When tetragonal ScRhIn₅ intermetallic (No. 123) is calculated with DFT (r2SCAN), the electrical resistivity at 300 K is 15 μΩ·cm.
When tetragonal TaMoNb₄W₆ intermetallic (No. 139) is calculated with DFT (r2SCAN), the density is 14.58 g/cm^3, the average nearest-neighbour interatomic distance is 2.777 Å, the lattice constant a is 4.549 Å, the lattice constant c is 19.28 Å, the mean separation ⟨d⟩ between tantalum and its 8 closest neighbors is 2.770 Å and the mean separation ⟨d⟩ between molybdenum and its 8 closest neighbors is 2.770 Å.
We ran DFT (r2SCAN) on tetragonal In₂GaAsP₂ (No. 119) and found that its formation enthalpy is -0.4 eV per atom.
When tetragonal EuLa₂Ga₃ intermetallic (No. 123) is calculated with hybrid DFT (HSE06), the K0 is 46 GPa.
When triclinic indium bismuth tantalum oxide (InBiTa₂O₈) (No. 2) (+0.8% biaxial strain in the (001) plane) is calculated with DFT (PBEsol) (remark: without LO-TO splitting), the highest optical phonon frequency at Γ is 858 cm⁻¹.
We ran DFT (PBEsol) on monoclinic ordered In₀.₅Ga₀.₅S (No. 15) (remark: doubtful) and found that its average high-frequency dielectric constant is 10.17 and its n_avg (long-wavelength limit, mean over directions) is 3.189.
We ran DFT (r2SCAN) on rhombohedral ordered CGe₀.₆Si₀.₄ (No. 160) and found that its mean density of states in a window of roughly ±0.2 eV centred on EF is 0.157 states/eV per atom.
When BaScCuTe3 (Cmcm) is calculated with PET-MAD-S 1.6 (machine-learned potential), the formation enthalpy is -1.4 eV per atom.
When trigonal vanadium nitride (V₆N) (No. 162) is calculated with hybrid DFT (HSE06), the cell volume per atom is 12 Å³ per atom.
When TaNbRu (I4mm) is calculated with hybrid DFT (HSE06), the cell volume per atom is 16 Å³ per atom.
We ran DFT (PBEsol) on rhombohedral scandium selenide (Sc₂Se₃) (No. 167) (remark: doubtful) and found that its average high-frequency dielectric constant is 10.84 and its n_avg (long-wavelength limit, mean over directions) is 3.292.
When PbRhF6 (R-3) is calculated with vdW-DF-cx, the net magnetic moment μ is 0.1 Bohr magnetons per atom.
When Cd2TaAlB8 (P6/mmm) is calculated with DFT (r2SCAN) (remark: doubtful), the cell volume per atom is 10 Å³ per atom.
When LaYLuF3Br6 (Cm) is calculated with rVV10, the K0 is 25 GPa.
We ran DFT (r2SCAN) on tetragonal NiCu intermetallic (No. 141) (on the lattice of AuCu) and found that its net magnetic moment μ is 0.4 Bohr magnetons per atom.
When orthorhombic magnesium lead titanium oxide (MgPbTi₂O₆) (No. 25) is calculated with DFT (PBEsol), the Debye temperature from elastic wave velocities is 293.4 K.
We ran AM05 on Be4SO3 (P-43m) and found that its total (electronic + ionic) dielectric constant is 9.
We ran hybrid DFT (HSE06) on InGaAl2As2Sb2 (P2) and found that its cell volume per atom is 27 Å³ per atom.
We ran DFT (r2SCAN) on tetragonal rubidium magnesium iodide (Rb₂MgI₄) (No. 139) (remark: doubtful: two programs disagree under PBEsol) and found that its hole conductivity effective mass (directional harmonic mean) is 1.460 mₑ.
When tetragonal ordered Cs₀.₅K₀.₅HI₂ (No. 97) is calculated with vdW-DF-cx, the cell volume per atom is 37 Å³ per atom.
We ran DFT (r2SCAN) on CaZnOS (P63mc) (-0.75% uniaxial strain along [11-20]) and found that its lowest ω_opt(Γ) (< 0 if imaginary) is 70.14 cm⁻¹, its average high-frequency dielectric constant is 4.437 and its n_avg (long-wavelength limit, mean over directions) is 2.107.
We ran rMS-RPBEl on cubic NbTa₂ intermetallic (No. 227) and found that its formation enthalpy is 0.1 eV per atom.
We ran DFT (r2SCAN) on tetragonal Mg₂YPd₃ intermetallic (No. 123) and found that its cell volume per atom is 18 Å³ per atom.
When orthorhombic ordered Si₀.₅Ge₀.₅ (No. 38) is calculated with hybrid DFT (HSE06), the calculated lowest direct bandgap is 1.133 eV.
When Hf3MnP4 (P3m1) is calculated with PBEsol+SOC, the mean density of states in a window of roughly ±0.2 eV centred on EF is 0.419 states/eV per atom.
When cubic ZrAgAu₄ intermetallic (No. 216) is calculated with hybrid DFT (HSE06), the lowest ω_opt(Γ) (< 0 if imaginary) is -37.26 cm⁻¹.
We ran DFT (r2SCAN) on hexagonal Ba₂CuAu intermetallic (No. 194) (+1.5% uniaxial strain along [1-100], other dimensions held) and found that its average nearest-neighbour interatomic distance is 3.023 Å, its shortest Au–neighbor distance in the first coordination shell is 2.681 Å and its d_max from Au to its first coordination shell is 2.698 Å.
We ran vdW-DF3-opt1 on cubic rubidium cesium arsenide (RbCs₂As) (No. 225) and found that its elastic stiffness constant C44 is 13.64 GPa and its isotropic Poisson ratio (VRH) is 0.357.
When CuAlO2 (R-3m) is measured, the highest zone-centre phonon is 773 cm⁻¹ (delafossite 3R, powder, 300 K, Raman spectroscopy). When delafossite CuAlO₂ (No. 166) is calculated with DFT-LDA (remark: without LO-TO splitting), the highest optical phonon frequency at Γ is 777 cm⁻¹.
When cubic sodium potassium sulfide (NaKS) (No. 216) is calculated with PET-OMAD-S (machine-learned potential), the lowest ω_opt(Γ) (< 0 if imaginary) is 138.2 cm⁻¹.
When trigonal SrHfP₂O₈ (No. 147) is calculated with DFT (PBEsol), the lattice constant a is 5.229 Å, the lattice constant c is 7.028 Å, the density is 4.550 g/cm^3 and the average nearest-neighbour interatomic distance is 1.675 Å.
When orthorhombic ordered Pd₂Ag₂Al₀.₅Ga₀.₅ (No. 65) is calculated with DFT (r2SCAN), the cell volume per atom is 16 Å³ per atom.